Computed values

DFT-r2SCAN run on AlGaScN3 (I4mm, No. 107), +1.6% strain along [001], no Poisson relaxation finished: mean distance to the nearest neighbour = 2.047 Å, shortest distance from Ga to its first shell of neighbours = 2.009 Å, longest distance from Ga to its first shell of neighbours = 2.296 Å
DFT-r2SCAN run on Pt4Ir (I4/m, No. 87) finished: formation energy = 0.05 eV per atom
PET-OMat-S (machine-learned potential) run on Hf2CSn MAX phase, [1-100]–[0001] shear strain: +4.5% (remark: without LO-TO splitting) finished: highest zone-center phonon frequency = 599 cm⁻¹
DFT-PBEsol run on Sr2MgS3 (P-3m1) finished: formation energy = -1.92 eV per atom
DFT-PBEsol run on famatinite (Cu3SbS4), ε_[100] = -1%, uniaxial (remark: without LO-TO splitting) finished: highest zone-center phonon frequency = 307 cm⁻¹ [observed: Cu3SbS4 (I-42m): highest zone-centre phonon = 344 cm⁻¹ (film, Raman)]
DFT-PBEsol run on HfLi2Na2O4 (C2/m, No. 12) finished: bulk modulus = 72 GPa
DFT-PBEsol run on ordered Mg0.5Cd0.5S (P-4m2, No. 115) finished: calculated band gap = 2.03 eV
DFT (LDA) run on TiSnGe2Te2 (P4mm, No. 99), ε_[001] = -1.2%, uniaxial finished: volume = 21.5 Å³ per atom